DFT results

In the lab, PtSe2 (1T, P-3m1) shows a band gap of 0.62 eV (film, bilayer, scanning tunneling spectroscopy). With HISS, we obtain for PtSe2 [P-3m1] (on the r2SCAN+rVV10 structure) a theoretical band gap of 0.16 eV.
When Sm2Mn3Sb4S12 (C2/m) is measured, the optical gap is 1.5 eV. Calculations on Sm2Mn3Sb4S12 [C2/m] with B3LYP (remark: 4f levels left out) yield a theoretical least direct gap of 2.77 eV.
When LiI (Fm-3m) is measured, the formation enthalpy is -271 kJ/mol (298 K). With PBE+D3, we obtain for rock-salt lithium iodide an energy of formation of -1.25 eV per atom.
In the lab, Mg3Al2Si3O12 (Ia-3d) shows a band gap of 8.7 eV (pyrope, 300 K, normal-incidence specular reflectance). Calculations on Mg3Al2Si3O12 [Ia-3d] with r2SCANh yield a theoretical band gap of 7.03 eV.
When TiCr2 (P63/mmc) is measured, the bulk modulus is 159 GPa (C14). Calculations on C14 TiCr2 [P63/mmc] with BEEF-vdW yield a bulk modulus of 196 GPa.
As measured, MgTi2O5 (Cmcm) has a = 3.745, b = 9.749, c = 9.991 Å (powder XRD, on the paper's own axes). With HSE06, we obtain for pseudobrookite-type magnesium dititanate a lattice constant a of 3.714 Å, a lattice constant b of 9.698 Å and a lattice constant c of 10.007 Å.
Experiment gives GdAl2 (Fd-3m) a = 7.9 Å (Cu2Mg type). Calculations on GdAl2 [Fd-3m] with r2SCAN+D4 yield a lattice constant a of 7.862 Å.
As measured, MnNb2O6 (Pbcn) has a = 14.424, b = 5.761, c = 5.084 Å (diffraction, on the paper's own axes). With HSE06+D3, we obtain for columbite manganese niobate (remark: D3 may have made this false) a lattice constant a of 14.350 Å, a lattice constant b of 5.720 Å and a lattice constant c of 5.034 Å.
In experiments on NiP2 (C2/c), the formation enthalpy is -129.3 kJ/mol (298 K, relative to white phosphorus). With vdW-DF3-opt2, we obtain for monoclinic NiP2 [C2/c] an energy of formation of -0.40 eV per atom.
With r2SCAN, we obtain for AgBiP2S6 [P-1] (remark: it relaxed far from the starting structure) a cohesive energy of 3.31 eV per atom.
Calculations on hexagonal lithium iodate with BLYP yield a theoretical least direct gap of 3.82 eV.
With optB88-vdW, we obtain for LaAl [Cmcm] an energy of formation of -0.45 eV per atom.
With revTPSS, we obtain for rutile MnF2 [P42/mnm] (remark: in its own antiferromagnetic order) a net moment of 0.00 μB per atom.
With r2SCAN+D4, we obtain for chalcopyrite copper indium telluride an elastic constant C33 of 68.6 GPa, an elastic constant C44 of 30.2 GPa and an elastic constant C66 of 30.6 GPa.
When Sb2Te3 (R-3m) is measured, a = 4.252 Å (trigonal). With r2SCAN+D3, we obtain for alpha-antimony telluride a lattice constant a of 4.280 Å and a lattice constant c of 30.973 Å.
Experiment gives BaGa4Se7 (Pc) a band gap of 2.73 eV. Calculations on BaGa4Se7 [Pc] with HSE06 yield a theoretical least direct gap of 2.57 eV.